Calculations on the (010) surface of ZrTiSi2 in Pmc21 (15.4 Å film) with r2SCAN meta-GGA (remark: doubtful: it includes the strain energy of another functional's geometry) yield a surface energy σ of 2.38 J m-2.
With DFT (PBEsol), we obtain for the (100) facet of tetragonal CaMnSi in P4/nmm, tetragonal (5.8 Å thick) a surface energy σ of 1.34 J m-2.
With PET-OMat-S (machine-learned potential), we obtain for greenockite (cadmium sulfide) a cell volume per atom of 26.2 Å³ per atom. Experimentally, CdS (P63mc) has a volume of 25.12 Å³/atom (diffraction).
With DFT-LDA, we obtain for monoclinic ordered Al0.5Ga0.5Cl3 in C2, monoclinic a hole effective mass m_h* harmonically averaged over directions of 1.607 m_e.
Calculations on the (010) facet of M-yttrium niobate (16.4 Å thick) with r2SCAN+D3(BJ)-ATM yield an electron affinity of 3.57 eV.
With DFT (PBEsol), we obtain for the (10-10) facet of rhombohedral cobalt aluminide in R-3m, rhombohedral (3.9 Å thick) a surface energy σ of 1.94 J m-2.
Calculations on the (100) facet of lautite (CuAsS) (16.9 Å thick) with PET-OMAD-S (machine-learned potential) yield a surface energy σ of 0.43 J m-2.
With PBEsol+D3(BJ), we obtain for N-site C (C_N) (next to 3 Ge) in rhombohedral ordered Ge1.5Si1.5N4 in R3, rhombohedral (sublattice concentration 1/16) a total magnetic moment per cell of 1 Bohr magnetons and a highest spin magnetic moment among all atomic sites of 0.663 Bohr magnetons.
With DFT-LDA, we obtain for WVS4 in P-6m2 an electronic DOS in a window of about ±0.4 eV centered on the Fermi energy of 0.400 states/eV per atom, a DOS spin polarization near E_F of -4.20 % and a highest spin magnetic moment among all atomic sites of 0.205 Bohr magnetons.
Calculations on monoclinic In3GaSe3S in Pm, monoclinic with PBE+D3(BJ) yield a cell volume per atom of 27.3 Å³ per atom.
Calculations on a sheet of CaCdBr4 in C2/m (2 layers) with DFT-LDA yield an electron affinity of 4.52 eV.
With LAK, we obtain for the (110) facet of tetragonal silver indium selenide (4.4 Å thick) a valence band maximum below the vacuum level of 6.13 eV.
Calculations on Cu-site Ag (Ag_Cu) in tetragonal BaLaCuBO5 in P4bm, tetragonal (sublattice concentration 1/4) with DFT (PBEsol) yield a ΔE_sub of 1.26 eV.
Calculations on the (100) surface of Ni2GeSi in P21 (4.6 Å film) with MACE-MPA-0 (machine-learned potential) yield a surface energy σ of 0.79 J m-2.
Calculations on a sheet of AlIn5TeSe3S2 with DFT (PBE) (remark: doubtful) yield a valence band maximum below the vacuum level of 5.72 eV.
With LAK, we obtain for Al-site Si (Si_Al) (site 3 of 3) in orthorhombic GaAl5P6 in C222, orthorhombic (with 10% silicon) a computed widest DOS gap near the Fermi level E_F of 2.171 eV and a computed energy gap between occupied and unoccupied states of 0.000 eV.